DFT results

tetragonal ZrO2 by DFT-LDA (remark: doubtful: it includes the strain energy of another functional's geometry) → formation energy -3.94 eV per atom; vs experiment: ZrO2 (monoclinic, P21/c): formation enthalpy -262.3 kcal/mol, or -3.791 eV/atom (298 K)
wurtzite BN by rVV10 → longitudinal speed of sound in a polycrystal 15.91 km/s, transverse speed of sound in a polycrystal 10.51 km/s, elastic Debye temperature 1880 K; vs experiment: longitudinal speed of sound 16000 m/s (wurtzite, orientational average, inelastic X-ray scattering), transverse speed of sound 11450 m/s (wurtzite, orientational average, inelastic X-ray scattering), Debye temperature 1400 K (wurtzite, 300 K)
Zr4RuPt3Si4 in Pm, +1% uniaxial strain along [010] by DFT (PBE) → volume 16.5 Å³ per atom
Sr2HfMoN4 in C2/m by revPBE → volume 13.8 Å³ per atom
Na2TaNbO6 in R3, +0.75% uniaxial strain along [0001] by DFT (PBE) → lattice constant a 5.539 Å, lattice constant c 13.92 Å, density 5.600 g/cm³, mean distance to the nearest neighbour 2.023 Å, longest distance from Na to its first shell of neighbours 2.594 Å, mean transverse strain -0.169 %
InGaAl2N4 in P-42m, +1% biaxial strain in the (001) plane by DFT (PBEsol) → calculated smallest direct gap 1.868 eV
Cd3B2Ge3C2 in P-6m2 by PET-OMAD-S (machine-learned potential) → formation energy 0.89 eV per atom
NbMoRuCo in Pmmm, -0.5% biaxial strain in the (100) plane by DFT (PBE) → calculated band gap 0.00 eV
Cs2TlFeF6 in Fm-3m by DFT-LDA → magnetic moment 0.50 μB per atom
CuC2N2S2, sheet by DFT-LDA (remark: doubtful) → lattice constant a 3.652 Å
ZrSn3S8 in C2/m, +0.5% uniaxial strain along [010] by MACE-MPA-0+D3(BJ) (machine-learned potential) → energy relative to the unstrained cell 0.235 meV/atom, uniaxial stress, positive in tension 0.653 GPa
MgCd2ZnSe4 in P3m1 by DFT (PBEsol) (remark: doubtful) → mean electronic relative permittivity 6.791, long-wavelength refractive index (mean over directions) 2.606
Li2AgBi in Fm-3m by DFT (PBE) → density of states within about 0.2 eV of the Fermi level 0.319 states/eV per atom, mean Fermi velocity 6.878 10⁵ m/s
NaP2BiSe6 in P21, +0.5% biaxial strain in the (001) plane by HSE06@PBE → calculated band gap 2.46 eV
Nb2WCrN4 in Amm2, +2% biaxial strain in the (001) plane by DFT (PBE) → density of states within about 0.2 eV of the Fermi level 0.371 states/eV per atom, spin polarisation near the Fermi level 70.42 %, largest spin moment on one atom 1.809 μB
TiPtS4 in P2/m, on the lattice of ZrPtS4 by PBE+D3(BJ) (remark: doubtful: the gap is so narrow that the bands may be inverted) → hole mass (harmonic mean over directions) 0.546 m_e
TeSO6 in R-3 by GW (G0W0@PBEsol) → calculated smallest direct gap 2.836 eV
SnC in P63mc by DFT (PBEsol) → density 6.844 g/cm³, mean distance to the nearest neighbour 2.175 Å, lattice constant a 3.552 Å, lattice constant c 11.61 Å, mean distance from the Sn site to its 4 nearest neighbours 2.176 Å
GaBAsSb in R3m by PBE+D3(BJ) → lowest optical phonon at the zone centre (negative if imaginary) 64.63 cm⁻¹
Mg2SSe in R3m by DFT-LDA → lowest optical phonon at the zone centre (negative if imaginary) 63.95 cm⁻¹
Ti2VWMn4 in R-3m by revPBE → density of states within about 0.2 eV of the Fermi level 0.544 states/eV per atom, spin polarisation near the Fermi level -29.86 %, largest spin moment on one atom 0.282 μB
NaCl-type HgS by DFT (PBEsol) → volume 20.4 Å³ per atom; vs experiment: HgS (F-43m): volume 25.05 Å³/atom (diffraction)
Bi2S3, 2D sheet, on the lattice of Bi2Se3 by r2SCAN meta-GGA → calculated smallest direct gap 1.641 eV
MnPdNi2 in Pmmm by DFT (PBEsol) → density 9.729 g/cm³, mean distance to the nearest neighbour 2.504 Å, lattice constant a 2.605 Å, lattice constant b 3.482 Å, lattice constant c 5.247 Å, mean distance from the Pd site to its 12 nearest neighbours 2.591 Å